Calculated properties

A neutral vacant oxygen site in β-MnO2 (simulation box of 24 atoms) was studied in DFT-PBEsol, where its average outward displacement of the defect's nearest neighbors equals 0.089 angstrom and its maximum atomic displacement in the host lattice equals 0.146 angstrom.

Within TPSS, a neutral arsenic-on-phosphorus antisite in Al3PAsSb [P3m1] (24-atom cell, μ_i = μ_i(pure element)) (remark: doubtful: it includes the strain energy of another functional's geometry) is found to have a formation enthalpy of 0.2 eV.

Within DFT (LDA), a bismuth substitutional on tellurium in Pb3Se2Te [P-3m1] (biaxial ε_∥ = -1.5% in (0001) ({111} in cubic indices), 1/4 substitution) is found to have a calculated HOMO-LUMO gap of 0.000 eV.

Within vdW-DF-cx, ordered WSe0.25S1.75 [Cm] is found to have a calculated width of the largest electronic gap close to E_F of 0.850 eV and a calculated HOMO-LUMO gap of 0.850 eV.

A two-dimensional structure of CdI2-type CoO2 (3L) was studied in rev-vdW-DF2, where its magnetic moment per atom equals 0.3 μB per atom.

ordered GeS0.2Te0.8 [Cm] was studied in GLLB-SC, where its direction-averaged hole mass m_h (harmonic mean) equals 0.059 mₑ.

Within PET-MAD-S 1.6 (machine-learned potential), ordered PdSi0.75Ge0.25 [Pm] is found to have a compression modulus of 140 GPa.

Within r²SCAN+D3(BJ), the (001) surface of B1 CdO (11.8 Å slab) is found to have an ionization energy of 5.0 eV.

The (10-11) surface of Ta2NbC3 [P-62m] (7.5 Å slab) was studied in optB88-vdW, where its electron work function equals 5.0 eV.

Within hybrid DFT (HSE06), a two-dimensional structure of ordered Hf0.75Ti0.25S2 [P-3m1] (3L) is found to have an EA of 5.3 eV.

Within LDA (VWN), 2H-TaS2 is found to have a DOS near E_F (about ±0.2 eV) of 0.763 states/eV per atom.

Within DFT-PBE, the (11-20) surface of ordered Sc0.5In0.25Al0.25N [P3m1] (5.2 Å slab) is found to have a surface energy σ of 1.4 J m⁻².

The (11-20) surface of Mg2LaTaO6 [R-3] (5.6 Å slab) was studied in DFT-PBEsol, where its ionization energy equals 6.0 eV.

A sheet of GaS was studied in PBE+D3(BJ), where its ionization energy equals 6.4 eV.

Within revPBE+D3(BJ), a sheet of Zn2GeP2Cl2 [C2] (1 layer) is found to have an E_f of -0.1 eV atom⁻¹.

Neutral hydrogen in an interstitial position in ordered Si0.5Ge0.5 [P2_1] (simulation box of 32 atoms) was studied in hybrid DFT (HSE06) (remark: doubtful), where its net magnetic moment of the simulation cell (spin only) equals 0.000 μB and its highest spin magnetic moment among all atomic sites equals 0.000 μB.

Within SevenNet-0 (machine-learned potential), a phosphorus substitutional on oxygen (site 4 of 6) in CdZn5O6 [P3m1] (site fraction 1/24) is found to have an energy of substitution of 3.9 eV.

Within WC, a neutral vacant niobium site in NbWSe4 [P-6m2] (simulation box of 24 atoms) is found to have a DOS near E_F (about ±0.4 eV) of 0.295 states/eV per atom.

Within DFT-PBE, a neutral Ti vacancy (site 3 of 3) in HfW2Ti5C8 [C2/m] (32-atom cell) is found to have a DOS near E_F (about ±0.4 eV) of 0.318 states/eV per atom.

Within DFT-PBE, the (11-20) surface of NaCrSe2 [R-3m] (7.3 Å slab) is found to have a highest spin magnetic moment among all atomic sites of 3.453 μB.

Fe2CoRh [Fm-3m] was studied in DFT-PBEsol, where its compression modulus equals 221 GPa.

In experiments on Au (Fm-3m), the mean surface energy is 1.4 J/m² (solid-vapor). The (110) surface of Au (13.0 Å slab) was studied in DFT-PBEsol, where its surface energy σ equals 1.2 J m⁻².

Ti3NbN4 [I4/mmm] was studied in PET-OMat-S (machine-learned potential), where its polycrystalline shear modulus in the Voigt-Reuss-Hill approximation equals 147.9 GPa, its aggregate Young's modulus Y (VRH) equals 376.4 GPa, its elastic stiffness constant C11 equals 543.6 GPa, its elastic stiffness constant C12 equals 142.7 GPa, its elastic stiffness constant C13 equals 140.2 GPa and its elastic stiffness constant C33 equals 550.6 GPa.

Within DFT (LDA), the (010) surface of ordered Sb2S1.5Te1.5 [C2/m] (4.1 Å slab) is found to have an average nearest-neighbour interatomic distance of 2.541 angstrom, a slab thickness between the outermost nuclei of 2.655 angstrom and a shortest nearest-neighbor distance of 2.416 angstrom.

Experimentally, bulk RhGe (P213) has a band gap of 0 eV (a metal, no gap). Within DFT-PBE, the (11-20) surface of RhGe [P63mc] (5.6 Å film) is found to have a calculated bandgap energy of 0.0 eV.

Within DFT (r2SCAN), antiperovskite Mn3AlN is found to have a DOS near E_F (about ±0.4 eV) of 0.518 states/eV per atom, a spin polarization P close to the Fermi level of -57.76 % and a highest spin magnetic moment among all atomic sites of 3.203 μB.

A sheet of Hf2ZrS6 [C2/m] (1 layer) was studied in vdW-DF-C09, where its E_f equals -1.7 eV atom⁻¹.

The (100) surface of YSc2In3N6 [C2/m] (9.8 Å slab) was studied in DFT-PBEsol, where its surface energy σ equals 2.2 J m⁻².

Within DFT-PBE, neutral hydrogen in an interstitial position in ordered KTa0.5Nb0.5O3 [P4/mmm] (40-atom cell, μ_i = μ_i(pure element)) (remark: doubtful: it includes the strain energy of another functional's geometry) is found to have a formation enthalpy of 3.3 eV.

Within rSCAN, Ga3SbS4 [I4/mmm] is found to have a DOS near E_F (about ±0.4 eV) of 0.372 states/eV per atom.

Within rev-vdW-DF2, the (010) surface of PtSeTe [Cm] (7.8 Å film) (remark: doubtful: it includes the strain energy of another functional's geometry) is found to have a surface energy σ of 1.0 J m⁻².

Within MACE-MPA-0+D3(BJ) (machine-learned potential), CaAlGa3O7 [P1] is found to have a polycrystalline shear modulus in the Voigt-Reuss-Hill approximation of 37.03 GPa, an aggregate Young's modulus Y (VRH) of 98.86 GPa, a highest Γ-point phonon frequency of the simulation cell of 831.7 cm⁻¹, an energy relative to the composition-weighted average of CaGa4O7 and CaAl4O7 in their C2/c forms of 2.843 meV atom⁻¹, a Poisson's ratio (Voigt–Reuss–Hill average) of 0.335 and a longitudinal sound velocity v_l (polycrystalline) of 6.110 km s⁻¹.